Computed values

1. niobium arsenide (space group No. 225): PW91 DOS near E<sub>F</sub> (about ±0.2 eV) 0.933 states/eV per atom, average electron speed at the Fermi level 5.163 10⁵ m/s
2. SnPbSeTe (space group No. 160): LDA (remark: without LO-TO splitting) top zone-centre optical mode 126 cm⁻¹
3. Mn2AuIn (space group P4/mmm): PBE total magnetic moment per atom 0.00 μB/atom
4. cesium lead iodide (space group No. 221), cell parameters taken from CsPbBr<sub>3</sub>: PBE bulk modulus B 34 GPa; vs observed: unstrained CsPbI3 (Pnma): bulk modulus = 14 GPa (powder, synchrotron XRD in a diamond anvil cell)